AlGaInP3 in P3m1, +2.25% biaxial strain in the (11-20) plane, other dimensions held by PET-OMAD-S (machine-learned potential) -> E(ε) − E(0) 11.80 meV/atom, mean in-plane stress (negative in compression) 3.672 GPa
GeO4Si in C2, at 3 GPa by DFT-PBE (remark: doubtful) -> orientationally averaged effective hole mass (harmonic average) 3.711 m0
Mg5Se2Te3 in R3m by DFT-PBE -> calculated density 3.513 g/cc, mean nearest-neighbor separation 2.692 Å, a-axis lattice constant 4.453 Å, c-axis lattice parameter 54.67 Å, Mg-site bond length averaged over the 4 nearest neighbours 2.732 Å
LaRbS6Sn2 in P4/mmm by DFT-PBEsol -> DOS within ~0.2 eV of E_F 0.175 states/eV per atom
diamond (C) by DFT-PBE -> average volume per atom 5.8 Å³/atom [measured: volume = 5.67 Å³/atom (323 K, diffraction)]
CaCl2, 2D sheet, +3% uniaxial strain in its plane, at right angles to a shortest lattice vector by DFT (LDA) (remark: doubtful) -> orientationally averaged effective hole mass (harmonic average) 3.082 m0
TlAlPAs in Cc, on the lattice of InAlPAs by DFT-PBEsol -> mean nearest-neighbor separation 2.427 Å, Tl-site bond length averaged over the 4 nearest neighbours 2.615 Å
GePbSn2 in Pmm2 by DFT-PBE -> B_0 34 GPa
Al4AsP3 in P-43m by DFT (LDA) -> B_0 87 GPa
FeNiPdPt in Pmmm, +2% uniaxial strain along [001] by PET-OMat-S (machine-learned potential) -> E(ε) − E(0) 2.666 meV/atom, uniaxial tensile stress (negative in compression) 3.149 GPa
Zn6WTeN8 in Pm, +1.2% uniaxial strain along [001] by DFT-PBEsol -> distance from N to its farthest first-shell neighbor 2.065 Å, strain averaged over the two transverse directions -0.351 %
AsK4PZn in R3m, +1.5% uniaxial strain along [11-20] by DFT-r2SCAN -> a-axis lattice constant 5.687 Å, c-axis lattice parameter 26.43 Å, calculated density 2.184 g/cc, mean nearest-neighbor separation 2.858 Å, shortest center-to-vertex distance in the Zn coordination polyhedron 2.192 Å, distance from Zn to its farthest first-shell neighbor 2.289 Å
TiNbMoSi6 in P2 by PET-OMAD-S (machine-learned potential) -> average volume per atom 13.8 Å³/atom
BaMgO6Ti2 in Pmm2 by BLYP (remark: doubtful) -> orientationally averaged effective hole mass (harmonic average) 1.633 m0
Pd2Ni2SiGe3 in Pm by DFT-PBEsol (remark: doubtful: it includes the strain energy of another functional's geometry) -> formation energy -0.45 eV/atom
Ge3N8Sn3 in Pm by BLYP (remark: doubtful) -> orientationally averaged effective hole mass (harmonic average) 2.408 m0
MgCoAu in Amm2, at 5 GPa by DFT-PBE -> density of states at the Fermi level 0.702 states/eV per atom, degree of spin polarisation around E_F -51.43 %, maximum site-projected spin moment 1.581 μB
LaO4PbSc in I4mm, +3% uniaxial strain along [001], other dimensions held by DFT-PBEsol -> CBM effective mass 0.44 m0
AlGaIn6N8 in P3m1 by PET-OMat-S (machine-learned potential) -> B_0 132 GPa
Br2Te in P42/mnm by r2SCAN+D3(BJ) -> calculated density 3.756 g/cc, mean nearest-neighbor separation 2.781 Å, a-axis lattice constant 8.116 Å, c-axis lattice parameter 3.858 Å, Br-site bond length averaged over the 2 nearest neighbours 2.781 Å [measured: Br2Te (phase not stated): density = 5.24 g/cm³]
Ba2Hf3O9Pb in P4/mmm, at 4 GPa by MACE-MPA-0 (machine-learned potential) -> average volume per atom 14.4 Å³/atom
Se4Te4VW3 in P3m1 by rVV10 -> maximum site-projected spin moment 0.792 μB
tetragonal perovskite BaO3Ti by DFT-PBEsol -> calculated bandgap 1.84 eV [measured: band gap = 3.3 eV (perovskite, approximate)]
O5VW in I4mm by DFT (LDA) -> formation energy -2.44 eV/atom